formula & space group & case & theory & calculated smallest direct gap [eV] & lab value \\
\hline
CdSn5O6 & - & isolated sheet & PW91 & 1.619 & - \\
monoclinic ordered In0.5Al0.5Se & No. 8 & -2% uniaxial strain parallel to [100] & PBE0@PBE & 2.702 & - \\
Li2BiNbO6 & R3 & +1.5% uniaxial strain along [0001], other dimensions held & HSE06@PBE & 3.171 & - \\
monoclinic ordered CdSe0.25Te0.75 & No. 8 & - & TPSS & 0.667 & - \\
monoclinic ZrPtS4 & No. 10 & biaxial ε∥ = -3%, (100) plane & HSE06 hybrid DFT & 1.432 & - \\
In2GaAl2As5 & R3m & -3% biaxial strain in the (11-20) plane & GGA-PBEsol & 0.228 & - \\
monoclinic ordered Ga0.5Al0.5BN2 & No. 8 & +3% uniaxial strain parallel to [001] & GGA-PBEsol & 3.622 & - \\
hexagonal ZrSiC2 & No. 186 & - & GGA-PBEsol & 0.833 & - \\
trigonal ordered Ga0.5Al0.5N & No. 156 & +2% equibiaxial strain in (11-20), other strain components zero & GGA-PBE & 2.217 & - \\
monoclinic ordered MoSe0.25S1.75 & No. 8 & - & HSE06@PBE & 1.858 & - \\
Mg2CdCaS4 & Cm & - & GGA-PBE & 2.418 & - \\
hexagonal GaB5N3P3 & No. 187 & - & DFT-LDA & 0.569 & - \\
hexagonal YSeH & No. 187 & biaxial ε∥ = +1%, (0001) plane & GW (G0W0@LDA) & 2.849 & - \\
orthorhombic NaNbO3 & No. 38 & - & GW (G0W0@LDA) & 4.556 & NaNbO3 (Pbcm): smallest direct gap = 4.45 eV (295 K, spectroscopic ellipsometry) \\
coesite (SiO2) & No. 15 & - & GGA-PBE & 5.681 & SiO2 (P42/mnm): optical gap = 8.75 eV (single crystal, 290 K, optical absorption threshold) \\
alpha-Li2O & - & biaxial ε∥ = +0.8%, (111) plane & GGA-PBE & 5.116 & - \\
WO3 & P-421m & - & r2SCAN+SOC & 1.567 & WO3 (P21/c): smallest direct gap = 3.5 eV (direct optical gap, photoelectrochemical) \\
BaSrZrTiO6 & Pmmm & -1.6% uniaxial strain along [010] & GGA-PBE & 2.317 & - \\
wurtzite ZnSe & P63mc & - & GW (G0W0@PBE) & 2.355 & band gap = 2.8 eV (wurtzite, 0 K, direct) \\
CdZnSSe & Pmm2 & +3.6% uniaxial strain along [010], other dimensions held & r2SCAN meta-GGA & 1.323 & Cd0.5Zn0.5S0.5Se0.5 (wurtzite, P63mc): band gap = 2.43 eV (film, 300 K, optical transmission) \\
rhombohedral HfSnO4 & No. 166 & - & r2SCAN meta-GGA & 3.409 & - \\
Mg4HfTiO8 & P2221 & +0.8% biaxial strain in the (001) plane & AM05 & 3.619 & - \\
tetragonal YGaAl2N4 & No. 111 & +1% uniaxial deformation along [001], cell otherwise fixed & GGA-PBEsol & 2.456 & - \\
trigonal In2GaP3 & No. 156 & - & HSE06@PBE & 1.304 & - \\